Calculated properties

[DFT-PBE] ordered Mg0.5Cd0.5Si0.5Ge0.5O3 in R3, #146, +2.25% biaxial strain parallel to (0001): V/N = 10.7 Å³/atom
[DFT (r2SCAN)] ordered Mg0.75Zn0.25S0.75Se0.25 in Pm, #6: V/N = 22.7 Å³/atom
[MACE-MPA-0+D3(BJ) (machine-learned potential)] BiSbTe3 in P21/m, -1% biaxial strain in the (001) plane: V/N = 32.6 Å³/atom
[DFT-PBEsol] RuNi2Cu in R3m, #160: V/N = 11.5 Å³/atom
[optB88-vdW] fluorite-type SnO2: V/N = 11.6 Å³/atom [experimental value: SnO2 (P42/mnm): volume 11.97 Å³/atom (diffraction)]
[DFT (r2SCAN)] MgSiP2 in P3m1: V/N = 21.3 Å³/atom [experimental value: MgSiP2 (I-42d): volume 20.65 Å³/atom (diffraction)]
[DFT-PBE] B19 TiPt: V/N = 15.7 Å³/atom [experimental value: TiPt (Pm-3m): volume 16.26 Å³/atom (diffraction)]
[MACE-MPA-0 (machine-learned potential)] ordered Ta0.5Nb0.5O2 in Cmmm, #65, pressurized to 5 GPa: V/N = 11.9 Å³/atom
[DFT-PBEsol] SnSiO4 in P2: V/N = 13.9 Å³/atom
[DFT-PBEsol] rutile-type SiO2: V/N = 7.9 Å³/atom [experimental value: volume 7.76 Å³/atom (diffraction)]
[PBEsol+U] ZrWO5 in I4mm: V/N = 19.4 Å³/atom
[Tersoff (force field)] GeSi2 in Cm, #8, uniaxial strain ∥ [010]: +1.6%: V/N = 23.2 Å³/atom
[DFT-PBE] HfSnO4 in Cmmm, #65: V/N = 12.7 Å³/atom
[DFT-PBE] PtNiAl2 in P21, +1.6% biaxial strain in the (010) plane: V/N = 14.0 Å³/atom
[PET-OMat-S (machine-learned potential)] Ti3Nb2VN6 in Amm2, #38: V/N = 9.9 Å³/atom
[DFT (LDA)] Ba2ZrSnO6 in Fm-3m, #225, pressurized to 6 GPa: V/N = 13.6 Å³/atom
[DFT-PBEsol] Sn2PbSi in R3m: V/N = 32.3 Å³/atom
[PET-OMAD-S (machine-learned potential)] ordered Zr0.75Ti0.25Si in Pm, #6, uniaxial strain ∥ [010]: -2%: V/N = 16.5 Å³/atom
[DFT-PBE] WMoN2 in Pmm2, -2% biaxial strain in the (010) plane: V/N = 10.0 Å³/atom
[LAK] AgAlSeS in I212121: V/N = 23.9 Å³/atom
[PET-MAD-S 1.6 (machine-learned potential)] In2Ga4PAs5 in Pm, #6, +2.4% biaxial strain parallel to (001): V/N = 25.1 Å³/atom
[PET-MAD-S 1.6 (machine-learned potential)] CsHgBr3 in Pm-3m, #221, uniaxial strain ∥ [111]: -3%: V/N = 34.6 Å³/atom [experimental value: unstrained CsHgBr3 (Pm-3m): volume 38.42 Å³/atom (diffraction)]
[DFT-PBEsol] ordered SrHf0.5Ti0.5O3 in P4/mbm, #127: V/N = 12.6 Å³/atom
[DFT (r2SCAN)] TiWO5 in I4mm, #107: V/N = 17.4 Å³/atom